crystal & space group & system & functional & result & experimental value \\
\hline
NaCd2 & P6/mmm & (0001) surface & PBEsol & workfunction 2.73 eV & - \\
intermetallic Y4Cu2Cd3 & No. 10 & - & r²SCAN & electrical resistivity of a square nanowire 8 nm wide at 300 K (r2SCAN, with any SOC correction) 44.1 μΩ cm; Drude scattering time τ at 300 K 7.57 fs; phonon-limited resistivity at 77 K from the Ziman formula (r2SCAN, including any spin-orbit correction) 11.09 μΩ cm; r2SCAN plasma frequency 3.48 eV; phonon-limited TCR at 300 K (r2SCAN, including any SOC correction) 0.345 % per K; maximum-to-minimum directional resistivity ratio from r2SCAN with any spin-orbit coupling correction 2.95 & - \\
MgBeTe2 (magnesium beryllium telluride) & No. 122 & - & HSE06 & N_v*K* for holes (HSE06) 1.1; smallest eigenvalue of the HSE06 hole effective mass tensor 0.58 m_e; HSE06 hole effective mass along the heaviest direction 0.65 m_e; minimum same-k energy spacing between the topmost valence band and the next near the valence band maximum in HSE06 0.01 eV; assured HSE06 complexity factor for holes 1.1; assured m*_DOS,h (HSE06) 0.68 m_e & - \\
Rb2S3 & Cmc21 & - & PBEsol & algebraically smallest principal piezoelectric strain constant under a polar-axis field -3.59 pC/N; largest squared coupling factor of the thickness-shear mode 1.4 %; max. clamped-film piezoelectric constant e31,f 0.22 C m⁻²; maximum energy harvesting figure of merit e31,f²/ε 0.8 GPa & - \\
intermetallic Zr4AuIn3 & No. 123 & - & r²SCAN & total magnetic moment per atom 0.00 Bohr magnetons per atom & - \\
La4AgTe3 (lanthanum silver telluride) & No. 13 & - & r2SCAN+rVV10 & total magnetic moment per atom 0.00 Bohr magnetons per atom & - \\
Sr4Fe4O11 (strontium iron oxide) & No. 65 & - & r²SCAN & maximum magnetic moment on an individual atom 3.68 μ_B; μ_0M 0.00 T; energy of the lowest non-ferromagnetic order relative to the ferromagnetic state -166 meV per magnetic atom & ordered moment 3.55 μB (orthorhombic oxygen-vacancy-ordered perovskite, powder, for Fe, neutron diffraction) \\
MgGeTeO6 & No. 163 & - & r²SCAN & electronic part of the relative permittivity at the r²SCAN level 3.47 & - \\
Zr5Te6 (zirconium telluride) & No. 164 & (10-11) facet & r²SCAN & surface formation energy 0.66 J m⁻² & - \\
Cu2InAlSe2S2 & No. 1 & - & Boltzmann equation in r2SCAN & average κ_L at 300 K (BTE, r2SCAN) 4.98 W m-1 K-1; r2SCAN BTE phonon thermal conductivity κ_ph in the direction of poorest heat conduction at 300 K 4.76 W m-1 K-1; lattice thermal conductivity anisotropy ratio κ_max/κ_min at 300 K (BTE, r2SCAN) 1.09; average phonon linewidth-to-frequency ratio at 300 K from the Boltzmann transport equation with r2SCAN 2.81 %; ratio of coherence conductivity κ_c to total lattice thermal conductivity κ_L at 300 K (BTE with the r2SCAN functional) 1.72 % & - \\
intermetallic FeZn2 & No. 63 & - & r²SCAN & volume per atom 13.1 A^3/atom & - \\
In5Bi2Te (indium bismuth telluride) & No. 8 & - & r2SCAN+rVV10 & ρ 8.02 g cm⁻³; energy above the convex hull of competing phases 45 meV atom⁻¹; cohesion energy 2.69 eV/atom; D(E_F) 0.43 per eV per atom & - \\
murdochite-type Ni6MnO8 & Fm-3m & (111) surface & r2SCAN+U & surface formation energy 2.11 J m⁻² & - \\
Li2CaGeO4 & I-42m & - & r²SCAN & formation enthalpy -2.45 eV/atom & - \\
stannite Cu2ZnSiTe4 & No. 121 & - & a photodiode's simulation (drift-diffusion, with HSE06's gap and carriers and r2SCAN's spectrum) & PD bandwidth 18.42 GHz; η × f_3dB 18.05 GHz; saturation current density J_sat 1930.1 A/cm²; QE at 980 nm 98 % & - \\
BaGeTeO6 & No. 149 & - & r²SCAN & maximum phonon frequency ω_max at the Gamma point (no NAC) 712 cm⁻¹; position of the strongest Raman peak between 120 and 400 cm⁻¹ 220 cm⁻¹; dS/dΩ of the strongest Raman line within 120–400 cm⁻¹ 22.0 10⁻⁹ per cm and steradian; Raman area ratio A_peak/A_total (strongest peak within 120–400 cm⁻¹ over full spectrum) 7 %; total Raman dS/dΩ (non-LO modes, 120–400 cm⁻¹) 32.3 10⁻⁹ per cm and steradian & - \\
Hf2AgN & P63/mmc & temperature: 300 & Boltzmann equation in the hybrid HSE06 & HSE06-BTE average phonon linewidth normalized by frequency at 300 K 0.93 %; relative coherence contribution to the lattice thermal conductivity at 300 K (BTE, HSE06) 0.69 % & - \\
MgHfN2 (magnesium hafnium nitride) & No. 141 & - & HSE06 & volume per atom 11.2 A^3/atom & - \\
Cd4SeS3 & No. 215 & - & r2SCAN+rVV10 & total magnetic moment per atom 0.00 Bohr magnetons per atom & - \\
MgZnTeS & R3m & - & perturbation theory (r2SCAN) & ε_∞ (AMSET input) 5.6 & - \\
Ba3Ga4O9 (barium gallium oxide) & No. 2 & - & r2SCAN+rVV10 & elastic shear modulus 26 GPa; Young's modulus of elasticity 71 GPa & - \\
ScNi4In & F-43m & - & r2SCAN+rVV10 & elastic shear modulus 74 GPa; Young's modulus of elasticity 193 GPa & - \\
ullmannite-type PdSbSe & - & - & r²SCAN & B_0 91 GPa & - \\
ZnInGaO4 & R3m & - & r2SCANh & high-frequency dielectric constant 3.84; lowest zone-centre optical mode frequency 92 cm⁻¹; highest zone-centre phonon wavenumber with the longitudinal-optical (LO) correction 679 cm⁻¹ & ZnInGaO4 (phase not stated): electronic permittivity 3.6 \\
Na2Se2O7 & No. 2 & - & r2SCAN, without spin-orbit coupling, over all directions & conduction-band effective mass 0.65 m_e & - \\
Zr4TiN5 & I4/m & - & r²SCAN & calculated band-gap energy 0.00 eV & - \\
MgCd2Se3 (magnesium cadmium selenide) & No. 36 & - & r²SCAN & ρ 4.81 g cm⁻³; energy above the convex hull of competing phases 1 meV atom⁻¹; cohesion energy 2.91 eV/atom & - \\
LaGeBO5 stillwellite & No. 144 & - & r²SCAN & ρ 5.15 g cm⁻³; energy above the convex hull of competing phases -5 meV atom⁻¹; cohesion energy 6.30 eV/atom & - \\
AuIn3O6 & P-1 & - & HSE06 & total magnetic moment per atom 0.00 Bohr magnetons per atom & - \\
MgZnS2 (magnesium zinc sulfide) & No. 115 & - & HSE06, without spin-orbit coupling & calculated bandgap of the photodiode absorber 3.85 eV & - \\
KBa2Bi3O9 & P-3m1 & - & r²SCAN & B_0 121 GPa & - \\
CdGa2S4 (cadmium gallium sulfide) & No. 82 & - & BSE on r2SCAN & sulfur K-edge XANES linear dichroic signal 0.04 Mb; Bethe-Salpeter exciton binding energy E_b of the first S 1s absorption peak 0.1 eV & - \\